Computed values

| Formula | Space group | Case | Method | Atomic volume [Å^3/atom] | experiment |
|---|---|---|---|---|---|
| chalcopyrite CdGeP2 | I-42d, tetragonal | spin-restricted | r2SCANh | 22.3 | CdGeP2 (I-42d): volume 22.15 Å³/atom (diffraction) |
| PdMg4Ca7O12 | Cm, monoclinic | spin-restricted | PBE0 | 12.1 | - |
| ZrCd8Zn7Si16P32 | I-4 | - | r2SCAN meta-GGA | 20.3 | - |
| MgZr3C2 | P63/mmc | - | r2SCAN meta-GGA | 17.2 | - |
| GaPr2Te | Cmcm, orthorhombic | - | r2SCAN meta-GGA | 30.2 | - |
| SrPo | Fm-3m, cubic | - | r2SCAN+rVV10 | 39.5 | volume 39.23 Å³/atom (diffraction) |
| Rh2Ho5O12 | C2/m, monoclinic | - | r2SCAN meta-GGA | 12.8 | - |
| Bi2SnRh3 | Cmcm, orthorhombic | - | r2SCAN meta-GGA | 20.3 | - |
| Pd2Sb | Cmc21 | - | DFT (PBEsol) | 17.1 | - |
| In10Zr40N20S | Cm, monoclinic | spin-restricted | r2SCAN meta-GGA | 16.6 | - |
| MoTiN2 | P-6m2, hexagonal | - | r2SCAN meta-GGA | 9.7 | - |
| Ti5InN4 | P63/mmc, hexagonal | - | r2SCAN meta-GGA | 11.4 | - |
| Pb2MoO5 | C2/m | - | HSEsol | 17.1 | volume 17.19 Å³/atom (293 K, diffraction) |
| CuGeAsTe | Pca21, orthorhombic | - | r2SCAN+rVV10 | 23.9 | - |
| MoMg3O6 | R-3, rhombohedral | - | r2SCAN+U | 10.8 | - |
| Be7ZnMg8Te16 | I-4, tetragonal | - | HSEsol | 27.4 | - |